First-principles data

With optB88-vdW, we obtain for monoclinic GeSi₂N₄ (Pm) (+2% axial strain along [010] at fixed cross-section) a calculated band gap of 3.60 eV.
With HSE06@PBE, we obtain for rhombohedral aluminum gallium oxide (AlGaO₃) (R3c) ([0001] axis strained uniaxially by -0.5%) a calculated band gap of 5.70 eV. When AlGaO3 (alloy, R-3c) is measured, the band gap is 6.45 eV (film, XPS energy-loss onset).